DFT results

As measured, TiSi2 (Fddd) has a volume of 14.14 Å³/atom (diffraction). When C49 TiSi2 (Cmcm) is calculated with DFT (PBE), the volume is 14.4 Å3/atom.
When a neutral silicon-on-tungsten antisite defect (SiW) in NbSi₄W (C2/m, monoclinic) (36-atom supercell, elemental reference states) is calculated with DFT (PBE), the formation enthalpy is 3.55 eV.
As measured, bulk SnS2 (CdI2 type, P-3m1) has a band gap of 2.21 eV (indirect, optical absorption). When the (001) surface of SnS2 (Fd-3m) (13.2 Å film) is calculated with TPSS, the theoretical band gap Eg is 0.95 eV.
When the (110) facet of half-Heusler GePtTi (8.5-Å-thick slab) is calculated with DFT (PBE), the work function φ is 4.21 eV.